1. Ba3CaSe4 (P4/mmm): DFT (r2SCAN) cell parameter a 4.611 Å, unit-cell parameter c 12.94 Å, mass per unit volume 4.633 g/cm³, mean NN distance 3.141 Å
2. InAl2BN4 (P-42m): DFT (r2SCAN) cell parameter a 4.381 Å, unit-cell parameter c 4.273 Å, mass per unit volume 4.771 g/cm³, mean NN distance 1.778 Å, smallest first-neighbour distance of nitrogen 1.663 Å, longest N–X distance (X = first-shell neighbor) 1.663 Å
3. cubic BaFeO3 (Pm-3m): DFT (r2SCAN) cell parameter a 3.939 Å, mass per unit volume 6.551 g/cm³, mean NN distance 2.133 Å, smallest first-neighbour distance of iron 1.970 Å, longest Fe–X distance (X = first-shell neighbor) 1.970 Å [experimental value: a = 3.97 Å (cubic perovskite, powder); BaFeO3 (perovskite type): density 6.303 g/cm³ (X-ray cell volume)]
4. Ta4WCr (P4/mmm): DFT (PBEsol) cell parameter a 3.174 Å, unit-cell parameter c 9.659 Å, mass per unit volume 16.38 g/cm³, mean NN distance 2.721 Å, average distance from Ta to its 14 nearest neighbors 2.953 Å